Calculated properties

Task: estimate the DFT-r2SCAN result for Ca3LaCd4Si4 [C2/m].
Answer: mass density 4.759 g cm⁻³, mean distance to the closest neighbouring atom 2.812 angstrom, length of lattice vector a 18.12 angstrom, b-axis lattice constant 4.496 angstrom, lattice constant c 7.768 angstrom and conventional-cell β 115.1 degrees

Q: What does DFT-r2SCAN give for NiTa$_{2}$S$_{6}$ [P4$_{2}$/mnm]?
A: The mass density is 5.947 g cm⁻³, the mean distance to the closest neighbouring atom is 2.322 angstrom, the length of lattice vector a is 5.738 angstrom, the lattice constant c is 10.40 angstrom and the mean S–neighbor distance (3 nearest neighbors) is 2.395 angstrom.

Q: What does DFT-r2SCAN give for TiMo2NbC2 [Pm]?
A: The mass density is 7.636 g cm⁻³, the mean distance to the closest neighbouring atom is 2.104 angstrom, the length of lattice vector a is 4.772 angstrom, the b-axis lattice constant is 3.076 angstrom, the lattice constant c is 5.285 angstrom and the conventional-cell β is 90.69 degrees.

Task: estimate the DFT-r2SCAN result for ordered Nb$_{2}$CSi$_{0.5}$Sn$_{0.5}$ [P$\bar{6}$m2].
Answer: mass density 7.557 g cm⁻³, mean distance to the closest neighbouring atom 2.358 angstrom, length of lattice vector a 3.246 angstrom, lattice constant c 13.06 angstrom and mean bond length between the Nb site and its 3 nearest neighbours 2.210 angstrom

Task: estimate the DFT-r2SCAN result for cubic AuNSn3 [Pm-3m].
Answer: mass density 9.132 g cm⁻³, mean distance to the closest neighbouring atom 2.539 angstrom, length of lattice vector a 4.689 angstrom and mean bond length between the Sn site and its 2 nearest neighbours 2.345 angstrom

Q: What does DFT-r2SCAN give for ordered Ga$_{0.5}$Al$_{0.5}$Sb [R3m]?
A: The mass density is 4.833 g cm⁻³, the mean distance to the closest neighbouring atom is 2.664 angstrom, the length of lattice vector a is 4.356 angstrom, the lattice constant c is 21.34 angstrom and the mean bond length between the Sb site and its 4 nearest neighbours is 2.667 angstrom.

Task: estimate the DFT-PBEsol result for Zr4AlC2Sb [P-6m2].
Answer: mass density 6.481 g cm⁻³, mean distance to the closest neighbouring atom 2.475 angstrom, length of lattice vector a 3.339 angstrom, lattice constant c 14.27 angstrom and mean bond length between the Al site and its 12 nearest neighbours 3.185 angstrom

Q: What does DFT-r2SCAN give for ordered Al$_{0.5}$In$_{0.5}$Sc [Pmmm]?
A: The mass density is 4.631 g cm⁻³, the mean distance to the closest neighbouring atom is 3.043 angstrom, the length of lattice vector a is 3.147 angstrom, the b-axis lattice constant is 4.214 angstrom, the lattice constant c is 6.266 angstrom and the mean bond length between the Al site and its 12 nearest neighbours is 3.069 angstrom.

Experimentally, unstrained ZnTe (F-43m) has a density of 5.51 g/cm³ (300 K).
Task: estimate the DFT-r2SCAN result for ZnTe [F-43m] (+2.4% uniaxial strain along [110]).
Answer: mass density 5.554 g cm⁻³, mean distance to the closest neighbouring atom 2.648 angstrom, shortest Te nearest-neighbour distance 2.648 angstrom, largest Te–ligand distance in the first coordination shell 2.665 angstrom and average strain perpendicular to the loading direction -0.652 %

Task: estimate the DFT-PBEsol result for HgSnS [Pmn2$_{1}$].
Answer: mass density 7.323 g cm⁻³, mean distance to the closest neighbouring atom 2.830 angstrom, length of lattice vector a 3.757 angstrom, b-axis lattice constant 7.469 angstrom, lattice constant c 5.678 angstrom and mean bond length between the Sn site and its 3 nearest neighbours 2.639 angstrom

Task: estimate the DFT-r2SCAN result for BaCuPF [P4/nmm].
Answer: mass density 5.384 g cm⁻³, mean distance to the closest neighbouring atom 2.490 angstrom, length of lattice vector a 4.136 angstrom, lattice constant c 9.046 angstrom and mean bond length between the Cu site and its 4 nearest neighbours 2.360 angstrom

Task: estimate the DFT-r2SCAN result for Rh$_{2}$Cu [I4/mmm].
Answer: mass density 11.36 g cm⁻³, mean distance to the closest neighbouring atom 2.630 angstrom, length of lattice vector a 2.683 angstrom, lattice constant c 10.94 angstrom and mean bond length between the Rh site and its 12 nearest neighbours 2.649 angstrom

Q: What does DFT-r2SCAN give for ordered PtSi$_{0.5}$Ge$_{0.5}$ [Pmc2$_{1}$]?
A: The mass density is 12.91 g cm⁻³, the mean distance to the closest neighbouring atom is 2.429 angstrom, the length of lattice vector a is 3.660 angstrom, the b-axis lattice constant is 6.051 angstrom, the lattice constant c is 5.701 angstrom and the mean Si–neighbor distance (8 nearest neighbors) is 2.660 angstrom.

Q: What does DFT-r2SCAN give for Ca$_{2}$PSb$_{2}$ [Immm]?
A: The mass density is 4.495 g cm⁻³, the mean distance to the closest neighbouring atom is 2.929 angstrom, the length of lattice vector a is 3.741 angstrom, the b-axis lattice constant is 7.870 angstrom, the lattice constant c is 8.899 angstrom and the mean bond length between the P site and its 8 nearest neighbours is 2.934 angstrom.

Task: estimate the DFT-r2SCAN result for RuCuAl$_{2}$ [P6$_{3}$mc].
Answer: mass density 6.331 g cm⁻³, mean distance to the closest neighbouring atom 2.488 angstrom, length of lattice vector a 4.149 angstrom, lattice constant c 7.692 angstrom and mean bond length between the Ru site and its 11 nearest neighbours 2.614 angstrom

In the lab, MnZrF6 (Fm-3m) shows a density of 3.177 g/cm³ (cubic, ordered ReO3 type, X-ray density) and a = 8.177 Å (300 K, powder X-ray diffraction).
Q: What does DFT-HSE06 give for cubic MnZrF6 [Fm-3m]?
A: The mass density is 3.072 g cm⁻³, the mean distance to the closest neighbouring atom is 2.022 angstrom, the length of lattice vector a is 8.254 angstrom and the mean bond length between the Zr site and its 6 nearest neighbours is 2.009 angstrom.

Q: What does DFT-HSE06 give for Cd2In2O5 [R3m]?
A: The mass density is 6.739 g cm⁻³, the mean distance to the closest neighbouring atom is 2.155 angstrom, the length of lattice vector a is 3.536 angstrom, the lattice constant c is 36.49 angstrom and the mean bond length between the Cd site and its 4 nearest neighbours is 2.181 angstrom.

Task: estimate the DFT-r2SCAN result for ScZrPd$_{6}$ [P4/mmm].
Answer: mass density 10.17 g cm⁻³, mean distance to the closest neighbouring atom 2.812 angstrom, length of lattice vector a 5.628 angstrom, lattice constant c 3.993 angstrom and mean bond length between the Pd site and its 12 nearest neighbours 2.817 angstrom

Task: estimate the DFT-PBEsol result for ZrTiSe4 [P-1].
Answer: mass density 5.950 g cm⁻³, mean distance to the closest neighbouring atom 2.587 angstrom, length of lattice vector a 6.464 angstrom, b-axis lattice constant 6.469 angstrom, lattice constant c 7.143 angstrom and mean Zr–neighbor distance (7 nearest neighbors) 2.733 angstrom

Q: What does DFT-r2SCAN give for CuSbS [Pnma]?
A: The mass density is 5.351 g cm⁻³, the mean distance to the closest neighbouring atom is 2.349 angstrom, the length of lattice vector a is 11.96 angstrom, the b-axis lattice constant is 4.003 angstrom, the lattice constant c is 5.635 angstrom and the mean bond length between the S site and its 4 nearest neighbours is 2.351 angstrom.

Task: estimate the DFT-r2SCAN result for ordered Ga$_{2.5}$Al$_{0.5}$NSb$_{2}$ [P3m1].
Answer: mass density 5.380 g cm⁻³, mean distance to the closest neighbouring atom 2.325 angstrom, length of lattice vector a 4.015 angstrom, lattice constant c 19.69 angstrom and mean bond length between the N site and its 4 nearest neighbours 2.250 angstrom

Task: estimate the DFT-PBEsol result for Ti$_{2}$ZrVGe$_{2}$ [P$\bar{4}$m2].
Answer: mass density 6.493 g cm⁻³, mean distance to the closest neighbouring atom 2.600 angstrom, mean V–neighbor distance (8 nearest neighbors) 2.667 angstrom and mean Zr–neighbor distance (8 nearest neighbors) 2.667 angstrom

In the lab, Mo3Al (Pm-3n) shows a density of 8.619 g/cm³ (X-ray) and a = 4.95 Å (A15).
Task: estimate the DFT-r2SCAN result for A15 Mo$_{3}$Al [Pm$\bar{3}$n].
Answer: mass density 8.618 g cm⁻³, mean distance to the closest neighbouring atom 2.548 angstrom, length of lattice vector a 4.950 angstrom and mean Al–neighbor distance (12 nearest neighbors) 2.767 angstrom

Task: estimate the DFT-PBEsol result for ScAuTe$_{2}$ [R3m].
Answer: mass density 7.332 g cm⁻³, mean distance to the closest neighbouring atom 2.745 angstrom, length of lattice vector a 4.283 angstrom, lattice constant c 21.26 angstrom and mean bond length between the Au site and its 5 nearest neighbours 2.772 angstrom